crystal  symmetry  expt.  theory  atomic volume [A^3/atom]
tetragonal BaNi2As2  I4/mmm  -  PBEsol  19
3R-AgInO2  -  volume 14.63 Å³/atom (diffraction)  PBEsol  15